Relaxed structures from a DFT study of Er on Mo's site in MoS2 (P63/mmc)

They can include metastable forms and reference structures, such as a clean host or a free molecule. Learned potentials proposed many of the starting structures, and made any amorphous part.

A periodic cell (ErMo17S36, net moment 1 μB), relaxed in HSE06:
54
Lattice="9.5196 0 0 4.7598 8.2442 0 0 0 12.4361" pbc="T T T"
S 1.747 0.824 1.51
S 7.77 0.821 1.507
S 9.519 3.849 1.515
S 4.754 0.906 1.556
S 3.18 3.67 1.584
S 6.363 3.656 1.589
S 4.758 6.438 1.591
S 7.956 6.426 1.556
S 11.086 6.415 1.551
Mo 3.223 1.81 3.105
Mo 6.271 1.796 3.106
Er 9.508 1.816 3.104
Mo 4.768 4.586 3.105
Mo 11.106 4.636 3.105
Mo 7.949 4.653 3.106
Mo 6.419 7.303 3.103
Mo 9.521 7.329 3.105
Mo 12.615 7.28 3.103
S 3.179 3.67 4.625
S 6.363 3.656 4.621
S 4.758 6.438 4.617
S 1.747 0.824 4.698
S 7.77 0.821 4.702
S 4.754 0.905 4.655
S 9.519 3.848 4.694
S 7.955 6.426 4.653
S 11.088 6.415 4.658
S 3.176 1.832 7.792
S 6.346 1.832 7.791
S 9.521 1.832 7.79
S 4.761 4.58 7.79
S 7.934 4.581 7.791
S 11.108 4.58 7.79
S 6.348 7.328 7.792
S 9.521 7.33 7.79
S 12.694 7.329 7.791
Mo 1.591 0.92 9.325
Mo 4.764 0.92 9.325
Mo 7.937 0.92 9.325
Mo 3.178 3.669 9.325
Mo 6.351 3.669 9.325
Mo 9.524 3.669 9.324
Mo 4.764 6.416 9.325
Mo 7.938 6.417 9.325
Mo 11.111 6.417 9.324
S 3.174 1.834 10.859
S 6.347 1.834 10.859
S 9.52 1.834 10.859
S 4.761 4.582 10.859
S 7.934 4.582 10.857
S 11.107 4.583 10.857
S 6.347 7.329 10.858
S 9.521 7.329 10.859
S 12.693 7.329 10.858

A periodic cell (ErMo17S36, charge -1), relaxed in HSE06:
54
Lattice="9.5196 0 0 4.7598 8.2442 0 0 0 12.4361" pbc="T T T"
S 1.75 0.82 1.521
S 7.768 0.822 1.512
S 9.518 3.857 1.527
S 4.757 0.909 1.563
S 3.172 3.666 1.585
S 6.361 3.662 1.588
S 4.762 6.432 1.589
S 7.954 6.425 1.554
S 11.092 6.418 1.561
Mo 3.218 1.807 3.104
Mo 6.286 1.804 3.105
Er 9.505 1.817 3.102
Mo 4.762 4.584 3.104
Mo 11.106 4.636 3.105
Mo 7.932 4.656 3.105
Mo 6.411 7.287 3.103
Mo 9.517 7.327 3.105
Mo 12.634 7.287 3.104
S 4.757 0.908 4.647
S 3.174 3.666 4.625
S 6.36 3.661 4.621
S 4.763 6.431 4.62
S 11.094 6.417 4.649
S 1.749 0.819 4.685
S 7.771 0.822 4.695
S 9.518 3.853 4.683
S 7.953 6.425 4.656
S 3.175 1.833 7.79
S 6.347 1.833 7.79
S 9.521 1.833 7.79
S 4.761 4.581 7.789
S 7.933 4.581 7.79
S 11.108 4.581 7.789
S 6.348 7.329 7.791
S 9.522 7.33 7.789
S 12.694 7.329 7.79
Mo 1.591 0.92 9.325
Mo 4.764 0.921 9.325
Mo 7.937 0.92 9.325
Mo 3.178 3.668 9.325
Mo 6.35 3.668 9.325
Mo 9.524 3.669 9.324
Mo 4.764 6.416 9.325
Mo 7.938 6.417 9.325
Mo 11.111 6.416 9.325
S 3.175 1.833 10.86
S 6.347 1.833 10.86
S 9.521 1.833 10.86
S 4.761 4.581 10.861
S 7.934 4.582 10.859
S 11.108 4.582 10.86
S 6.347 7.329 10.86
S 9.522 7.33 10.86
S 12.694 7.329 10.86

A periodic cell (ErMo17S36, charge -2, net moment 1 μB), relaxed in HSE06:
54
Lattice="9.5196 0 0 4.7598 8.2442 0 0 0 12.4361" pbc="T T T"
S 1.741 0.83 1.506
S 7.778 0.829 1.5
S 9.52 3.844 1.509
S 4.76 0.908 1.555
S 3.171 3.665 1.587
S 6.358 3.664 1.588
S 4.763 6.427 1.589
S 7.949 6.423 1.56
S 11.095 6.42 1.556
Mo 3.222 1.808 3.105
Mo 6.286 1.808 3.105
Er 9.507 1.82 3.104
Mo 4.762 4.583 3.105
Mo 7.931 4.643 3.105
Mo 11.107 4.636 3.105
Mo 6.399 7.293 3.104
Mo 9.518 7.328 3.105
Mo 12.64 7.287 3.105
S 3.171 3.665 4.623
S 6.358 3.663 4.621
S 4.763 6.427 4.621
S 7.949 6.423 4.649
S 1.741 0.829 4.702
S 7.78 0.828 4.709
S 4.76 0.907 4.654
S 9.521 3.842 4.7
S 11.096 6.42 4.654
S 3.175 1.834 7.789
S 6.347 1.833 7.789
S 9.521 1.833 7.788
S 4.761 4.582 7.787
S 7.933 4.581 7.789
S 11.108 4.581 7.788
S 6.347 7.329 7.789
S 9.521 7.33 7.789
S 12.694 7.33 7.788
Mo 1.591 0.92 9.325
Mo 4.764 0.921 9.325
Mo 7.937 0.92 9.325
Mo 3.178 3.668 9.325
Mo 6.35 3.668 9.325
Mo 9.524 3.669 9.325
Mo 4.764 6.415 9.324
Mo 7.937 6.416 9.325
Mo 11.111 6.416 9.324
S 3.175 1.833 10.861
S 6.348 1.833 10.861
S 9.521 1.833 10.862
S 4.761 4.581 10.862
S 7.933 4.581 10.86
S 11.108 4.582 10.86
S 6.347 7.329 10.86
S 9.521 7.329 10.861
S 12.694 7.329 10.86

A periodic cell (ErMo17S36, charge -3), relaxed in HSE06:
54
Lattice="9.5196 0 0 4.7598 8.2442 0 0 0 12.4361" pbc="T T T"
S 1.728 0.836 1.478
S 7.789 0.834 1.475
S 4.761 0.904 1.535
S 9.521 3.826 1.478
S 11.096 6.42 1.539
S 3.166 3.659 1.577
S 6.353 3.662 1.575
S 4.762 6.42 1.578
S 7.941 6.417 1.558
Mo 3.224 1.801 3.094
Mo 6.285 1.808 3.092
Er 9.51 1.821 3.094
Mo 4.757 4.578 3.093
Mo 7.927 4.623 3.092
Mo 11.104 4.633 3.092
Mo 6.383 7.297 3.095
Mo 9.519 7.327 3.093
Mo 12.644 7.286 3.094
S 3.166 3.66 4.608
S 6.353 3.661 4.609
S 4.76 6.418 4.611
S 7.943 6.416 4.629
S 11.096 6.419 4.646
S 1.73 0.836 4.71
S 7.788 0.832 4.712
S 4.762 0.902 4.651
S 9.522 3.825 4.708
S 3.176 1.833 7.777
S 6.348 1.833 7.777
S 9.521 1.834 7.774
S 4.761 4.582 7.773
S 7.933 4.58 7.777
S 11.108 4.581 7.776
S 6.346 7.328 7.777
S 9.52 7.33 7.776
S 12.695 7.33 7.775
Mo 1.591 0.919 9.313
Mo 4.764 0.92 9.315
Mo 7.938 0.92 9.314
Mo 3.179 3.668 9.314
Mo 6.349 3.667 9.314
Mo 9.524 3.668 9.314
Mo 4.763 6.414 9.314
Mo 7.936 6.415 9.314
Mo 11.111 6.415 9.313
S 3.175 1.832 10.852
S 6.35 1.832 10.852
S 9.522 1.832 10.853
S 4.762 4.58 10.855
S 7.933 4.579 10.851
S 11.109 4.581 10.851
S 6.347 7.328 10.851
S 9.521 7.327 10.851
S 12.695 7.328 10.851

A periodic cell (ErMo17S36, charge -1, net moment 2 μB), relaxed in HSE06 with forces of up to 0.10 eV/Å left:
54
Lattice="9.5196 0 0 4.7598 8.2442 0 0 0 12.4361" pbc="T T T"
S 1.756 0.817 1.503
S 7.786 0.83 1.503
S 4.777 0.907 1.548
S 9.525 3.846 1.502
S 7.961 6.407 1.544
S 11.085 6.431 1.549
S 3.154 3.655 1.596
S 6.338 3.673 1.581
S 4.761 6.44 1.597
Mo 3.247 1.782 3.105
Mo 6.294 1.829 3.105
Er 9.515 1.828 3.105
Mo 4.745 4.586 3.105
Mo 7.905 4.625 3.105
Mo 11.083 4.666 3.105
Mo 6.437 7.274 3.105
Mo 9.517 7.328 3.105
Mo 12.617 7.298 3.105
S 3.154 3.655 4.614
S 6.338 3.672 4.629
S 4.761 6.44 4.613
S 1.757 0.817 4.707
S 7.787 0.829 4.707
S 4.778 0.906 4.663
S 9.525 3.845 4.709
S 7.961 6.406 4.666
S 11.086 6.43 4.661
S 3.175 1.833 7.79
S 6.347 1.833 7.79
S 9.521 1.833 7.788
S 4.76 4.582 7.788
S 7.933 4.58 7.79
S 11.108 4.581 7.79
S 6.347 7.328 7.791
S 9.52 7.33 7.79
S 12.694 7.329 7.789
Mo 1.591 0.92 9.324
Mo 4.765 0.921 9.325
Mo 7.938 0.921 9.324
Mo 3.178 3.669 9.324
Mo 6.35 3.669 9.324
Mo 9.524 3.668 9.324
Mo 4.764 6.416 9.324
Mo 7.937 6.416 9.324
Mo 11.111 6.416 9.324
S 3.175 1.833 10.859
S 6.348 1.833 10.859
S 9.521 1.833 10.86
S 4.76 4.581 10.86
S 7.933 4.58 10.857
S 11.108 4.582 10.858
S 6.347 7.328 10.858
S 9.521 7.328 10.858
S 12.694 7.329 10.858

A periodic cell (ErMo17S36, charge +1), relaxed in HSE06:
54
Lattice="9.5196 0 0 4.7598 8.2442 0 0 0 12.4361" pbc="T T T"
S 1.742 0.807 1.514
S 7.764 0.813 1.516
S 9.508 3.846 1.521
S 7.972 6.418 1.542
S 4.748 0.915 1.57
S 3.199 3.675 1.588
S 6.361 3.656 1.587
S 11.082 6.397 1.56
S 4.764 6.454 1.586
Mo 3.202 1.828 3.107
Mo 6.27 1.812 3.114
Er 9.511 1.814 3.107
Mo 4.779 4.609 3.104
Mo 11.103 4.611 3.108
Mo 7.944 4.658 3.111
Mo 6.45 7.286 3.097
Mo 9.515 7.323 3.106
Mo 12.612 7.274 3.094
S 4.741 0.914 4.643
S 3.196 3.683 4.623
S 6.36 3.662 4.629
S 11.09 6.407 4.648
S 4.761 6.457 4.616
S 1.745 0.807 4.694
S 7.76 0.818 4.693
S 9.508 3.844 4.694
S 7.964 6.427 4.668
S 3.178 1.831 7.794
S 6.345 1.83 7.794
S 9.52 1.831 7.792
S 4.761 4.578 7.793
S 7.936 4.58 7.793
S 11.106 4.578 7.791
S 6.349 7.327 7.794
S 9.52 7.33 7.794
S 12.695 7.329 7.792
Mo 1.592 0.92 9.324
Mo 4.765 0.921 9.328
Mo 7.938 0.921 9.324
Mo 3.178 3.669 9.324
Mo 6.352 3.669 9.323
Mo 9.525 3.67 9.324
Mo 4.765 6.419 9.324
Mo 7.938 6.417 9.324
Mo 11.111 6.417 9.321
S 3.17 1.834 10.857
S 6.349 1.835 10.856
S 9.519 1.834 10.855
S 4.759 4.584 10.854
S 7.932 4.583 10.854
S 11.108 4.585 10.853
S 6.348 7.331 10.855
S 9.521 7.328 10.855
S 12.69 7.33 10.854

A periodic cell (ErMo17S36, charge +1, net moment 2 μB), relaxed in DD-RSH-CAM:
54
Lattice="9.5196 0 0 4.7598 8.2442 0 0 0 12.4361" pbc="T T T"
S 1.764 0.81 1.509
S 7.771 0.821 1.507
S 4.768 0.898 1.547
S 9.519 3.876 1.514
S 7.958 6.424 1.539
S 11.09 6.429 1.545
S 3.156 3.654 1.594
S 6.361 3.657 1.593
S 4.761 6.427 1.589
Mo 3.242 1.777 3.104
Mo 6.276 1.791 3.111
Er 9.515 1.827 3.106
Mo 4.76 4.579 3.105
Mo 7.923 4.674 3.109
Mo 11.092 4.67 3.106
Mo 6.42 7.272 3.102
Mo 9.519 7.33 3.105
Mo 12.622 7.286 3.099
S 3.154 3.657 4.616
S 6.36 3.66 4.621
S 4.759 6.429 4.618
S 1.767 0.813 4.699
S 7.769 0.825 4.704
S 4.763 0.898 4.665
S 9.516 3.876 4.7
S 7.953 6.432 4.672
S 11.092 6.433 4.664
S 3.176 1.83 7.794
S 6.346 1.83 7.794
S 9.521 1.831 7.792
S 4.761 4.579 7.793
S 7.934 4.58 7.793
S 11.107 4.579 7.792
S 6.348 7.327 7.795
S 9.52 7.329 7.794
S 12.694 7.328 7.793
Mo 1.592 0.921 9.325
Mo 4.765 0.921 9.326
Mo 7.938 0.921 9.324
Mo 3.178 3.669 9.324
Mo 6.352 3.669 9.323
Mo 9.525 3.669 9.323
Mo 4.765 6.418 9.324
Mo 7.938 6.417 9.324
Mo 11.111 6.417 9.322
S 3.172 1.834 10.855
S 6.347 1.834 10.855
S 9.519 1.834 10.855
S 4.759 4.582 10.854
S 7.932 4.582 10.852
S 11.106 4.584 10.853
S 6.346 7.33 10.854
S 9.52 7.329 10.854
S 12.691 7.33 10.853

A periodic cell (ErMo17S36, net moment 1 μB), relaxed in DD-RSH-CAM:
54
Lattice="9.5196 0 0 4.7598 8.2442 0 0 0 12.4361" pbc="T T T"
S 1.752 0.821 1.506
S 7.765 0.818 1.502
S 9.518 3.854 1.511
S 4.754 0.907 1.558
S 3.181 3.67 1.585
S 6.362 3.656 1.589
S 4.758 6.439 1.591
S 7.957 6.425 1.557
S 11.087 6.415 1.553
Mo 3.22 1.81 3.105
Mo 6.274 1.797 3.106
Er 9.508 1.816 3.104
Mo 4.769 4.587 3.105
Mo 11.105 4.633 3.104
Mo 7.948 4.652 3.106
Mo 6.419 7.302 3.103
Mo 9.521 7.328 3.105
Mo 12.616 7.282 3.103
S 3.18 3.671 4.624
S 6.363 3.657 4.621
S 4.758 6.438 4.617
S 1.752 0.821 4.702
S 7.765 0.819 4.706
S 4.754 0.906 4.652
S 9.519 3.853 4.698
S 7.956 6.426 4.652
S 11.089 6.415 4.656
S 3.176 1.832 7.792
S 6.346 1.832 7.792
S 9.521 1.832 7.79
S 4.761 4.58 7.79
S 7.934 4.58 7.792
S 11.108 4.58 7.791
S 6.348 7.328 7.793
S 9.521 7.329 7.791
S 12.694 7.328 7.791
Mo 1.591 0.921 9.325
Mo 4.765 0.921 9.325
Mo 7.938 0.921 9.325
Mo 3.179 3.669 9.325
Mo 6.351 3.669 9.325
Mo 9.524 3.669 9.324
Mo 4.764 6.417 9.325
Mo 7.938 6.417 9.325
Mo 11.111 6.417 9.324
S 3.174 1.834 10.858
S 6.347 1.834 10.858
S 9.52 1.834 10.859
S 4.76 4.582 10.859
S 7.933 4.582 10.856
S 11.107 4.583 10.857
S 6.347 7.329 10.858
S 9.521 7.329 10.858
S 12.692 7.329 10.857

A periodic cell (ErMo17S36, charge -1), relaxed in DD-RSH-CAM:
54
Lattice="9.5196 0 0 4.7598 8.2442 0 0 0 12.4361" pbc="T T T"
S 1.755 0.818 1.517
S 7.763 0.82 1.507
S 9.518 3.862 1.522
S 4.757 0.909 1.565
S 3.173 3.667 1.585
S 6.361 3.662 1.589
S 4.762 6.432 1.589
S 7.954 6.425 1.555
S 11.093 6.418 1.562
Mo 3.217 1.806 3.104
Mo 6.287 1.804 3.105
Er 9.505 1.817 3.102
Mo 4.763 4.584 3.104
Mo 11.105 4.635 3.105
Mo 7.932 4.655 3.105
Mo 6.411 7.288 3.103
Mo 9.517 7.327 3.105
Mo 12.634 7.288 3.104
S 4.758 0.908 4.646
S 3.174 3.666 4.624
S 6.361 3.661 4.62
S 4.763 6.431 4.619
S 11.095 6.417 4.648
S 1.753 0.817 4.689
S 7.766 0.819 4.701
S 9.518 3.858 4.687
S 7.953 6.425 4.655
S 3.175 1.833 7.79
S 6.347 1.833 7.79
S 9.521 1.833 7.79
S 4.761 4.581 7.789
S 7.933 4.581 7.79
S 11.108 4.581 7.79
S 6.348 7.328 7.792
S 9.522 7.33 7.79
S 12.693 7.329 7.79
Mo 1.592 0.92 9.325
Mo 4.764 0.921 9.325
Mo 7.937 0.92 9.325
Mo 3.178 3.669 9.325
Mo 6.35 3.669 9.325
Mo 9.524 3.669 9.324
Mo 4.764 6.416 9.325
Mo 7.938 6.417 9.325
Mo 11.111 6.416 9.325
S 3.175 1.833 10.86
S 6.346 1.833 10.86
S 9.521 1.833 10.86
S 4.76 4.581 10.86
S 7.933 4.582 10.858
S 11.108 4.582 10.859
S 6.347 7.329 10.859
S 9.522 7.33 10.86
S 12.693 7.329 10.859

A periodic cell (ErMo17S36, charge -2, net moment 1 μB), relaxed in DD-RSH-CAM:
54
Lattice="9.5196 0 0 4.7598 8.2442 0 0 0 12.4361" pbc="T T T"
S 1.746 0.827 1.502
S 7.774 0.827 1.495
S 9.52 3.849 1.505
S 4.76 0.908 1.556
S 3.171 3.665 1.588
S 6.359 3.663 1.589
S 4.763 6.428 1.59
S 7.95 6.424 1.561
S 11.095 6.421 1.556
Mo 3.222 1.806 3.104
Mo 6.286 1.807 3.105
Er 9.506 1.819 3.104
Mo 4.762 4.583 3.104
Mo 7.932 4.643 3.105
Mo 11.105 4.637 3.105
Mo 6.4 7.294 3.104
Mo 9.518 7.328 3.105
Mo 12.639 7.288 3.105
S 3.171 3.665 4.621
S 6.359 3.663 4.62
S 4.763 6.428 4.62
S 7.95 6.423 4.649
S 1.746 0.826 4.706
S 7.775 0.826 4.714
S 4.76 0.906 4.654
S 9.521 3.847 4.704
S 11.096 6.42 4.653
S 3.175 1.833 7.789
S 6.347 1.833 7.789
S 9.521 1.833 7.788
S 4.761 4.582 7.787
S 7.933 4.581 7.789
S 11.108 4.581 7.788
S 6.347 7.329 7.79
S 9.521 7.33 7.789
S 12.694 7.33 7.788
Mo 1.591 0.92 9.325
Mo 4.764 0.921 9.325
Mo 7.938 0.92 9.325
Mo 3.178 3.669 9.325
Mo 6.35 3.668 9.325
Mo 9.524 3.669 9.325
Mo 4.764 6.415 9.324
Mo 7.937 6.416 9.325
Mo 11.111 6.416 9.324
S 3.175 1.833 10.861
S 6.348 1.833 10.861
S 9.521 1.833 10.861
S 4.761 4.581 10.862
S 7.933 4.581 10.859
S 11.108 4.582 10.86
S 6.347 7.329 10.86
S 9.521 7.329 10.861
S 12.694 7.329 10.86

A periodic cell (ErMo17S36, charge -3), relaxed in DD-RSH-CAM:
54
Lattice="9.5196 0 0 4.7598 8.2442 0 0 0 12.4361" pbc="T T T"
S 1.734 0.833 1.475
S 7.784 0.832 1.471
S 4.761 0.903 1.535
S 9.521 3.832 1.474
S 11.096 6.421 1.539
S 3.165 3.659 1.579
S 6.354 3.661 1.577
S 4.762 6.421 1.58
S 7.942 6.418 1.558
Mo 3.224 1.798 3.094
Mo 6.284 1.805 3.092
Er 9.51 1.821 3.094
Mo 4.757 4.578 3.093
Mo 7.929 4.625 3.092
Mo 11.102 4.635 3.092
Mo 6.386 7.298 3.095
Mo 9.519 7.327 3.093
Mo 12.641 7.287 3.094
S 3.165 3.659 4.606
S 6.354 3.661 4.606
S 4.76 6.42 4.609
S 7.944 6.416 4.629
S 11.096 6.419 4.646
S 1.736 0.833 4.714
S 7.784 0.829 4.716
S 4.763 0.902 4.651
S 9.522 3.832 4.712
S 3.176 1.833 7.777
S 6.347 1.833 7.777
S 9.521 1.834 7.774
S 4.761 4.582 7.772
S 7.933 4.58 7.777
S 11.108 4.581 7.776
S 6.345 7.327 7.777
S 9.52 7.329 7.776
S 12.695 7.33 7.775
Mo 1.591 0.919 9.313
Mo 4.765 0.92 9.315
Mo 7.939 0.92 9.314
Mo 3.179 3.668 9.314
Mo 6.348 3.667 9.313
Mo 9.524 3.668 9.314
Mo 4.763 6.414 9.314
Mo 7.936 6.415 9.314
Mo 11.111 6.416 9.312
S 3.175 1.832 10.852
S 6.35 1.831 10.853
S 9.522 1.832 10.853
S 4.762 4.58 10.855
S 7.932 4.579 10.85
S 11.109 4.581 10.85
S 6.346 7.328 10.85
S 9.521 7.327 10.851
S 12.695 7.328 10.851

A periodic cell (ErMo17S36, charge -1, net moment 2 μB), relaxed in DD-RSH-CAM with forces of up to 0.14 eV/Å left:
54
Lattice="9.5196 0 0 4.7598 8.2442 0 0 0 12.4361" pbc="T T T"
S 1.761 0.814 1.498
S 7.781 0.828 1.499
S 4.777 0.908 1.548
S 9.525 3.852 1.498
S 7.961 6.408 1.544
S 11.085 6.432 1.55
S 3.154 3.656 1.597
S 6.34 3.673 1.582
S 4.761 6.441 1.598
Mo 3.245 1.782 3.105
Mo 6.294 1.827 3.105
Er 9.516 1.827 3.105
Mo 4.745 4.586 3.105
Mo 7.907 4.626 3.105
Mo 11.082 4.665 3.105
Mo 6.437 7.274 3.105
Mo 9.516 7.329 3.105
Mo 12.618 7.299 3.105
S 3.155 3.655 4.613
S 6.34 3.672 4.628
S 4.761 6.44 4.613
S 1.762 0.814 4.711
S 7.782 0.826 4.711
S 4.777 0.907 4.662
S 9.525 3.851 4.713
S 7.961 6.407 4.666
S 11.086 6.431 4.66
S 3.175 1.833 7.791
S 6.347 1.833 7.79
S 9.521 1.833 7.789
S 4.76 4.581 7.788
S 7.932 4.58 7.791
S 11.108 4.581 7.79
S 6.347 7.328 7.791
S 9.52 7.329 7.79
S 12.694 7.329 7.79
Mo 1.591 0.92 9.324
Mo 4.765 0.921 9.325
Mo 7.938 0.921 9.324
Mo 3.178 3.669 9.324
Mo 6.349 3.669 9.324
Mo 9.524 3.668 9.324
Mo 4.764 6.416 9.324
Mo 7.937 6.416 9.324
Mo 11.111 6.417 9.324
S 3.175 1.833 10.858
S 6.347 1.833 10.858
S 9.521 1.833 10.859
S 4.76 4.581 10.86
S 7.933 4.58 10.857
S 11.108 4.582 10.857
S 6.346 7.328 10.857
S 9.521 7.328 10.858
S 12.693 7.329 10.858

A periodic cell (ErMo17S36, charge +1), relaxed in DD-RSH-CAM:
54
Lattice="9.5196 0 0 4.7598 8.2442 0 0 0 12.4361" pbc="T T T"
S 1.746 0.804 1.509
S 7.759 0.81 1.51
S 9.508 3.853 1.517
S 7.972 6.418 1.543
S 4.749 0.915 1.571
S 3.199 3.675 1.589
S 6.361 3.656 1.587
S 11.083 6.398 1.562
S 4.765 6.453 1.584
Mo 3.201 1.827 3.107
Mo 6.273 1.812 3.114
Er 9.51 1.813 3.107
Mo 4.778 4.609 3.104
Mo 11.102 4.611 3.108
Mo 7.942 4.657 3.111
Mo 6.447 7.286 3.096
Mo 9.515 7.324 3.106
Mo 12.615 7.276 3.094
S 4.742 0.914 4.642
S 3.196 3.684 4.623
S 6.36 3.662 4.63
S 11.091 6.409 4.647
S 4.761 6.456 4.617
S 1.75 0.804 4.699
S 7.755 0.815 4.699
S 9.508 3.85 4.698
S 7.964 6.428 4.668
S 3.178 1.831 7.795
S 6.345 1.829 7.795
S 9.52 1.831 7.793
S 4.761 4.578 7.794
S 7.936 4.58 7.793
S 11.106 4.578 7.792
S 6.348 7.326 7.795
S 9.519 7.33 7.795
S 12.695 7.329 7.793
Mo 1.592 0.921 9.324
Mo 4.765 0.921 9.328
Mo 7.938 0.921 9.324
Mo 3.179 3.67 9.323
Mo 6.352 3.669 9.323
Mo 9.525 3.67 9.324
Mo 4.765 6.419 9.324
Mo 7.938 6.417 9.324
Mo 11.112 6.417 9.321
S 3.17 1.834 10.856
S 6.349 1.835 10.855
S 9.519 1.834 10.855
S 4.759 4.584 10.854
S 7.931 4.583 10.853
S 11.108 4.585 10.853
S 6.347 7.332 10.854
S 9.521 7.327 10.854
S 12.69 7.33 10.853
